Calculated properties

According to GGA-PBEsol, TbRh2Ge2 (space group I4/mmm) has a total magnetic moment per atom of 1.19 μ_B/atom. In experiments on TbRh2Ge2 (I4/mmm), the saturation moment per atom is 1.76 μB (in a saturating field, 1.5 K, extraction magnetometry).